Computed values

When orthorhombic Pb5ZrTi4O15 in Cmm2, No. 35 is calculated with r2SCAN, the formation energy from the elements is -2.57 eV atom⁻¹.
When triclinic Sr5CuIr4O18 in P1, No. 1 is calculated with r2SCAN, the formation energy from the elements is -1.67 eV atom⁻¹.
When orthorhombic NiBi3 in Pnma, No. 62 is calculated with r2SCAN, the formation energy from the elements is 0.03 eV atom⁻¹. Measurements on it find a formation enthalpy of -8.001 kJ/mol, or -0.02073 eV/atom (298.15 K, solution calorimetry in liquid Bi).
We ran HSEsol on triclinic Bi3Sb3F22 in P1, No. 1 and found that its formation energy from the elements is -2.43 eV atom⁻¹.
We ran HSE06 on cubic CoAl3O6 in Ia-3, No. 206 and found that its formation energy from the elements is -2.65 eV atom⁻¹.
We ran r2SCAN on tetragonal Ti3Ru3AlBi in I-4m2, No. 119 and found that its formation energy from the elements is -0.61 eV atom⁻¹.
We ran r2SCAN on orthorhombic BaCu4Se3 in Cmcm, No. 63 and found that its formation energy from the elements is -0.71 eV atom⁻¹.
We ran r2SCAN on rhombohedral RbHf7N8 in R-3m, No. 166 and found that its formation energy from the elements is -1.76 eV atom⁻¹.
When triclinic Sr4MgV3O13 in P-1, No. 2 is calculated with r²SCAN+U, the formation energy from the elements is -2.89 eV atom⁻¹.
When tetragonal Zr4Fe3RuGe4 in P-42m, No. 111 is calculated with r2SCAN, the formation energy from the elements is -0.64 eV atom⁻¹.
When Zn15PdSn8O32 in C2/m is calculated with r²SCANh, the formation energy from the elements is -1.67 eV atom⁻¹.
When Ti3Co4Be7Si in Fm-3m is calculated with r2SCAN, the formation energy from the elements is -0.39 eV atom⁻¹.
When rhombohedral AlNb3(PO4)6 in R3, No. 146 is calculated with r2SCAN, the formation energy from the elements is -2.66 eV atom⁻¹.
When orthorhombic Zr2(CN2)N2 in Immm, No. 71 is calculated with r2SCAN, the formation energy from the elements is -1.26 eV atom⁻¹.
When hexagonal Hf2Hg in P63/mmc, No. 194 is calculated with r2SCAN, the formation energy from the elements is -0.09 eV atom⁻¹.
When tetragonal Ba2ScInSnO3 in P4/nmm, No. 129 is calculated with r2SCAN, the formation energy from the elements is -2.40 eV atom⁻¹.
When YHfSb in P4/nmm is calculated with r2SCAN, the formation energy from the elements is -0.85 eV atom⁻¹.
When trigonal LiMn3Nb8O16 in P3m1, No. 156 is calculated with r2SCAN, the formation energy from the elements is -2.44 eV atom⁻¹.
We ran r2SCAN on tetragonal LiCuZnSiS4 in P-421m, No. 113 and found that its formation energy from the elements is -0.91 eV atom⁻¹.
When hexagonal SrGaSbO in P63mc, No. 186 is calculated with r²SCAN+rVV10, the formation energy from the elements is -1.65 eV atom⁻¹.
We ran r²SCAN+rVV10 on Ga7Se10 in C2 and found that its formation energy from the elements is -0.66 eV atom⁻¹.
When rhombohedral LuZr12C8O8 in R-3m, No. 166 is calculated with r2SCAN, the formation energy from the elements is -2.09 eV atom⁻¹.
We ran r2SCAN on trigonal MgAl10O15 in P3, No. 143 and found that its formation energy from the elements is -3.10 eV atom⁻¹.
When AuAlO2 in R-3m is calculated with r2SCAN, the formation energy from the elements is -2.09 eV atom⁻¹.